DFT results

According to HSE06 hybrid DFT, CaPbF6 (Fm-3m) has a V/N of 20.1 Å³ per atom.

According to r2SCAN meta-GGA, RbYO2 (R-3m) has a V/N of 17.1 Å³ per atom.

According to r²SCAN+U, triclinic Sm4Ni4O11 (P-1) has a V/N of 11.6 Å³ per atom.

At the r²SCAN+rVV10 level, monoclinic ZnIn2Br4 (P21) shows a V/N of 31.5 Å³ per atom.

At the r2SCAN meta-GGA level, hexagonal Na2AgI4 (P63/mmc) shows a V/N of 36.8 Å³ per atom.

According to GGA-PBE, Cu3Au-type Pt3Zn has a V/N of 15.2 Å³ per atom. In the lab, it shows a volume of 14.75 Å³/atom (diffraction).

According to r²SCAN+rVV10, monoclinic VI2Br (C2/m) has a V/N of 33.0 Å³ per atom.

At the HSE06 hybrid DFT level, hexagonal NaSrP (P63/mmc) shows a V/N of 25.2 Å³ per atom.

According to r²SCAN+U, triclinic Fe2(SO4)2F3 (P-1) has a V/N of 14.4 Å³ per atom.

At the r2SCAN meta-GGA level, hexagonal HfTiCr2Ge2 (P-62m) shows a V/N of 15.8 Å³ per atom.

According to rev-vdW-DF2, rhombohedral Cu6GeTe2 (R-3m) has a V/N of 17.0 Å³ per atom.

At the r2SCAN meta-GGA level, tetragonal K2Na3Cd5O5F5 (P4mm) shows a V/N of 13.8 Å³ per atom.

According to GGA-PBEsol, orthorhombic rubidium thiocyanate (Pmc21) has a V/N of 23.1 Å³ per atom.

According to r²SCAN+rVV10, tetragonal Hg2GeSe4 (I-4) has a V/N of 26.4 Å³ per atom. Experimentally, Hg2GeSe4 (I-4) has a volume of 25.93 Å³/atom (diffraction).

According to r2SCAN meta-GGA, Sr2MnMoO6 (P21/c) has a V/N of 12.7 Å³ per atom. Experimentally, it has a volume of 12.81 Å³/atom (diffraction).

According to HSE06 hybrid DFT, orthorhombic KLiSiN2 (Cccm) has a V/N of 13.4 Å³ per atom.

At the r2SCAN meta-GGA level, hexagonal LuNi4B (P6/mmm) shows a V/N of 11.8 Å³ per atom.

At the r2SCAN meta-GGA level, cubic KPtP (P213) shows a V/N of 22.4 Å³ per atom.

According to r²SCAN+rVV10, CsCaZnCl5 (P-1) has a V/N of 27.9 Å³ per atom.

According to r2SCAN meta-GGA, Na2W3Mo3S6 (P-6) has a V/N of 19.6 Å³ per atom.

At the r²SCAN+rVV10 level, ZrVF6 (Fm-3m) shows a V/N of 16.7 Å³ per atom. In the lab, ZrVF6 (Fm-3m) shows a volume of 16.74 Å³/atom (diffraction).

At the r²SCAN+U level, CrVMo2O6 (R3) shows a V/N of 10.9 Å³ per atom.

At the r2SCAN meta-GGA level, orthorhombic cobalt monoboride (Pnma) shows a V/N of 7.5 Å³ per atom. When CoB (Pnma) is measured, the volume is 7.86 Å³/atom (diffraction).

According to GGA-PBE, cubic YCuSn (F-43m) has a V/N of 22.7 Å³ per atom.